Fe2WBr12 in P-31m was studied in r²SCAN+rVV10, where its ρ_calc equals 4.94 g cm⁻³, its E_compound − E_competing phases equals -1 meV/atom and its cohesive energy equals 3.02 eV atom⁻¹.

Within DFT-HSE06, NaTlTe2 in I4/mcm, No. 140 is found to have a calculated smallest valence-to-conduction band separation at the same k-point of 0.41 eV.

PbAu2O2 in C2/c, No. 15 was studied in r²SCAN+rVV10, where its ρ_calc equals 12.01 g cm⁻³, its E_compound − E_competing phases equals 82 meV/atom and its cohesive energy equals 3.79 eV atom⁻¹.

In the lab, K3NaFeCl6 (R-3c) shows a volume of 26.28 Å³/atom (diffraction). Within r²SCAN+U+rVV10, K3NaFeCl6 in C2/m, No. 12 is found to have a V/N of 28 A^3/atom.